1. Rb2LiFeF6 (Fm-3m), tin atom occupying an iron lattice site, 1 in every 4 substituted: r2SCAN meta-GGA total spin magnetic moment of the cell 14 Bohr magnetons, maximum site-projected spin moment 4.102 Bohr magnetons
2. Mn2FeCo (100) (I4/mmm), 3.4 Å thick film: HSE06 hybrid DFT vacuum work function 3.95 eV
3. Ba2SrAu3O6 (C2/m): HSE06 hybrid DFT theoretical VBM–CBM gap 0.00 eV
4. AuCu (110) (Pm-3m), 6.5 Å thick film: DFT (PBEsol) (remark: doubtful) density of states within about 0.2 eV of the Fermi energy 0.308 states/eV per atom
5. NbMo3S3Se5 (Cm), Bi substituting for S (next to 2 Mo and 1 Nb), 1 in 6: optB88-vdW (remark: doubtful: the average over energy may be far from the value at the Fermi level itself, and can even change the other way) density of states within about 0.4 eV of the Fermi energy 0.286 states/eV per atom
6. SrScP, (100) film, about 10 Å thick (on the ordered crystal's own axes): DFT (PBEsol) density of states within about 0.2 eV of the Fermi energy 0.849 states/eV per atom
7. Mn4Ni5PdCu2 (I4mm): r2SCAN meta-GGA ρ_calc 8.395 g/cc, average nearest-neighbor distance 2.499 angstrom, lattice parameter along the a axis 4.156 angstrom, unit-cell edge length c 17.11 angstrom, mean bond length at the Pd site for 14-fold coordination 2.705 angstrom, mean bond length at the Ni site for 14-fold coordination 2.684 angstrom
8. ZrAu2Ga (Fm-3m): GAM (remark: doubtful) density of states within about 0.2 eV of the Fermi energy 0.371 states/eV per atom, mean magnitude of the group velocity on the Fermi surface 6.807 10⁵ m/s
9. Ag2HgGeTe4 (I-4), neutral mercury-site vacancy, 32 atoms per supercell, pure elements as reference: optB88-vdW (remark: doubtful: it includes the strain energy of another functional's geometry) defect formation energy 0.67 eV
10. InAlTe3 (Cmc2_1): PBEsol+D3 (remark: doubtful: it includes the strain energy of another functional's geometry) enthalpy of formation -0.29 eV/atom
11. MgIn2Ga2 (P4/mbm): PET-MAD-S 1.6 (machine-learned potential) G_VRH 8.41 GPa, modulus of elasticity (Hill average) 23.74 GPa, elastic tensor component C11 64.09 GPa, elastic tensor component C12 42.55 GPa, elastic tensor component C13 31.72 GPa, elastic tensor component C33 62.98 GPa
12. YRh2B2C (I4/mmm): HSE06 hybrid DFT theoretical VBM–CBM gap 0.00 eV
13. CsK2Cl3 (010) (Immm), 9.8 Å thick film: HSE06 hybrid DFT IP 6.84 eV
14. In4Sn5 (I4/mmm), neutral tin-site vacancy (next to 8 In and 4 Sn), periodic cell with 27 atoms: BEEF-vdW density of states within about 0.4 eV of the Fermi energy 0.496 states/eV per atom
15. Ti3CrN4 (Pmmm), neutral hydrogen interstitial, periodic cell with 32 atoms: HSE06 hybrid DFT (remark: doubtful) total spin magnetic moment of the cell 7.022 Bohr magnetons
16. HfPd2P2 (P-3m1), neutral palladium-site vacancy, periodic cell with 30 atoms: HSE06 hybrid DFT density of states within about 0.4 eV of the Fermi energy 0.469 states/eV per atom
17. Ti3AuAl2 (Cmmm): HSE06 hybrid DFT (remark: doubtful: it includes the strain energy of another functional's geometry) enthalpy of formation -0.45 eV/atom
18. TiBiAl2O6 (R3): HSE06 hybrid DFT maximum site-projected spin moment 0.891 Bohr magnetons
19. Bi2Se3O10 (C2/c): HSE06 hybrid DFT lattice parameter along the a axis 16.17 angstrom, lattice constant b 7.739 angstrom, unit-cell edge length c 8.102 angstrom, conventional-cell β 112.7 deg; vs lab value: b = 7.438 Å (single crystal, 173 K, single-crystal X-ray diffraction, on the paper's own axes)
20. ZrTi3Pt4Si4 (Pm), vanadium atom occupying a titanium lattice site (site 1 of 3), 1 in every 6 substituted: r2SCAN meta-GGA ΔE_sub 1.05 eV
21. TaMoSe3Te, chromium atom occupying a molybdenum lattice site (next to 3 Se and 3 Te) in a sheet, 1 in every 6 substituted: DFT (PBEsol) (remark: doubtful) vacuum work function 5.09 eV
22. Hf2Ni2Au (P4/mbm): SCAN+rVV10 (remark: doubtful: it includes the strain energy of another functional's geometry) enthalpy of formation -0.70 eV/atom
23. Ti6CuAl2 (P-62m): PET-MAD-S 1.6 (machine-learned potential) elastic tensor component C44 64.74 GPa, maximum zone-centre vibrational frequency of the computational cell 377.2 cm-1, Poisson's ratio ν_H in the Hill approximation 0.278, aggregate compressional wave velocity V_P 6.496 km s⁻¹, polycrystalline shear wave velocity 3.603 km s⁻¹, θ_D from the mean sound velocity 470.0 K
24. PtPd2Ag6 (C2/m): r2SCAN+SOC density of states within about 0.4 eV of the Fermi energy 0.295 states/eV per atom
25. wolframite-type ZnWO4, tin atom occupying a tungsten lattice site, 1 in every 4 substituted: BEEF-vdW total spin magnetic moment of the cell 2 Bohr magnetons, maximum site-projected spin moment 0.592 Bohr magnetons
26. BiSO3F (010) (P2_1/m), 14.2 Å thick film: HSE06 hybrid DFT theoretical direct gap E_g,dir 4.287 eV
27. TaNb5Mo6 (C2/m), hafnium atom occupying a niobium lattice site (site 3 of 3), 1 in every 10 substituted: rev-vdW-DF2 (remark: doubtful: it includes the strain energy of another functional's geometry) ΔE_sub 0.22 eV
28. O1-NiO2, bromine atom occupying an oxygen lattice site, with 8.33% bromine: r2SCAN+rVV10 total spin magnetic moment of the cell 1 Bohr magnetons, maximum site-projected spin moment 0.309 Bohr magnetons
29. Fe6CoPt (Pmmm): r2SCAN meta-GGA lattice parameter along the a axis 2.882 angstrom, lattice constant b 4.142 angstrom, unit-cell edge length c 8.228 angstrom
30. Nb8Cu3NiAl12 (R-3m): r2SCAN meta-GGA enthalpy of formation -0.51 eV/atom
31. CaAlF6 (Fm-3m), (001) surface, 12.1 Å film: DFT (PBEsol) density of states within about 0.2 eV of the Fermi energy 1.520 states/eV per atom
32. Ra2TeF2 (I4/mmm), arsenic atom occupying a tellurium lattice site, 1 in every 5 substituted: r2SCAN meta-GGA lattice parameter along the a axis 4.471 angstrom, unit-cell edge length c 14.51 angstrom, atomic volume change ΔΩ/Ω_0 -0.886 %